GaAl<sub>4</sub>Sb<sub>5</sub> (Imm2, #44), Te dopant on a Sb site (next to 4 Al), Te doping level: 10% by r2SCAN -> a-axis lattice constant 4.426 Å, lattice parameter b 21.78 Å, lattice constant c 6.149 Å, average nearest-neighbor distance at the 4-coordinate dopant site 2.764 Å, ΔV/V (per-atom volumes) 0.756 %
rock-salt lead telluride by PBEsol -> a-axis lattice constant 6.429 Å, ρ 8.367 g/cm³, average nearest-neighbor distance 3.215 Å, smallest interatomic separation 3.215 Å [experimental value: a = 6.461 Å (rock-salt, single crystal, stoichiometric), density = 8.16 g/cm³ (300 K)]
LaRuSi (P4/nmm, #129) by PBE -> a-axis lattice constant 4.254 Å, lattice constant c 7.168 Å [experimental value: a = 4.211, c = 7.078 Å (diffraction)]
La<sub>2</sub>ScAlO<sub>6</sub> (R-3, #148) by PBEsol -> a-axis lattice constant 5.556 Å, lattice constant c 13.36 Å
L12 Ag<sub>3</sub>Au by PBE -> a-axis lattice constant 4.143 Å
S4 V1 W1 (P-6m2), substitutional Ga on the vanadium site, sublattice concentration 1/4 by PBE+D3(BJ) -> a-axis lattice constant 3.175 Å, lattice constant c 11.89 Å, average nearest-neighbor distance at the 6-coordinate dopant site 2.438 Å, ΔV/V (per-atom volumes) 2.296 %
AlBN2 (Cm) by rev-vdW-DF2 -> a-axis lattice constant 10.88 Å, lattice parameter b 2.742 Å, lattice constant c 7.653 Å
TiCrP (P-62m), Nb substituting for Cr, 1 in 9 by r2SCAN -> a-axis lattice constant 6.440 Å, lattice constant c 3.256 Å, average nearest-neighbor distance at the 12-coordinate dopant site 2.698 Å, ΔV/V (per-atom volumes) 2.473 %
W<sub>4</sub>GeSi<sub>7</sub> (Pm, #6), In dopant on a Si site (site 4 of 7), In doping level: 14.3% by PBE -> a-axis lattice constant 4.694 Å, lattice parameter b 4.630 Å, lattice constant c 8.114 Å, average nearest-neighbor distance at the 10-coordinate dopant site 2.764 Å, ΔV/V (per-atom volumes) 5.735 %
NbWSSe<sub>3</sub> (P3m1, #156), Mo dopant on a W site, on 1 of 4 sublattice sites by r2SCAN+D3(BJ) -> a-axis lattice constant 3.348 Å, lattice constant c 12.74 Å, average nearest-neighbor distance at the 6-coordinate dopant site 2.540 Å, ΔV/V (per-atom volumes) -0.019 %
HfTiSi<sub>4</sub> (F222, #22) by PBEsol -> a-axis lattice constant 4.888 Å, lattice parameter b 8.361 Å, lattice constant c 8.709 Å, ρ 6.320 g/cm³, average nearest-neighbor distance 2.578 Å, smallest interatomic separation 2.562 Å
CoPtCu (P3m1), Ag substituting for Cu, 25% Ag by PBEsol -> a-axis lattice constant 2.655 Å, lattice constant c 6.377 Å, average nearest-neighbor distance at the 12-coordinate dopant site 2.672 Å, ΔV/V (per-atom volumes) 3.020 %
WMoN<sub>2</sub> (P3m1, #156), (0001) biaxial strain, ε<sub>∥</sub> = -1.6% by PBE -> a-axis lattice constant 2.812 Å, lattice constant c 11.63 Å
WMoO<sub>6</sub> (Pmc2<sub>1</sub>, #26) by rev-vdW-DF2 -> a-axis lattice constant 3.740 Å, lattice parameter b 3.842 Å, lattice constant c 14.17 Å, ρ 6.128 g/cm³, average nearest-neighbor distance 1.788 Å, mean interlayer spacing ⟨d⟩ 7.087 Å
BeGeP<sub>2</sub> (I-42d, #122), B dopant on a Be site, on 1 of 8 sublattice sites by PBEsol -> a-axis lattice constant 5.177 Å, lattice constant c 10.20 Å, average nearest-neighbor distance at the 4-coordinate dopant site 2.002 Å, ΔV/V (per-atom volumes) -1.802 %
Mn2AlB2 MAB phase (Cmmm), Cu substituting for Mn, 1 in 10 by PBEsol -> a-axis lattice constant 2.887 Å, lattice parameter b 11.03 Å, lattice constant c 2.803 Å, average nearest-neighbor distance at the 6-coordinate dopant site 2.198 Å, ΔV/V (per-atom volumes) 1.162 %
AuInNI (C2, #5) by PBE -> a-axis lattice constant 7.777 Å, lattice parameter b 13.37 Å, lattice constant c 5.783 Å, ρ 7.473 g/cm³, average nearest-neighbor distance 2.328 Å, mean Au–neighbor distance (2 nearest neighbors) 2.098 Å
ZrNi<sub>4</sub>Sn (F-43m, #216) by r2SCAN -> a-axis lattice constant 6.869 Å
CaHfNi<sub>10</sub> (P6/mmm, #191), Cd dopant on a Ni site (site 1 of 3), Cd doping level: 3.33% by PBEsol -> a-axis lattice constant 4.752 Å, lattice constant c 7.882 Å, average nearest-neighbor distance at the 6-coordinate dopant site 2.522 Å, ΔV/V (per-atom volumes) 2.092 %
Na3OBr (Pm-3m) by PBE -> a-axis lattice constant 4.610 Å [experimental value: a = 4.562 Å (powder, synchrotron XRD)]
LaIrGe3 (I4mm), In substituting for Ge (5-fold site), 1 in 15 by r2SCAN -> a-axis lattice constant 4.474 Å, lattice constant c 10.14 Å, mean distance between the dopant and the closest atom 2.591 Å, ΔV/V (per-atom volumes) 1.538 %
CdHgSeTe (R3m), In substituting for Cd, 1 in 7 by PBEsol -> a-axis lattice constant 4.481 Å, lattice constant c 21.93 Å, average nearest-neighbor distance at the 4-coordinate dopant site 2.759 Å, ΔV/V (per-atom volumes) 0.826 %
Y2Sc3N5 (I4/mmm), O substituting for N (next to 6 Sc), 20% O by PBEsol -> a-axis lattice constant 3.289 Å, lattice constant c 22.97 Å, average nearest-neighbor distance at the 6-coordinate dopant site 2.299 Å, ΔV/V (per-atom volumes) -0.869 %
L12 PdNi<sub>3</sub> (Pm-3m, #221) by PBE -> a-axis lattice constant 3.644 Å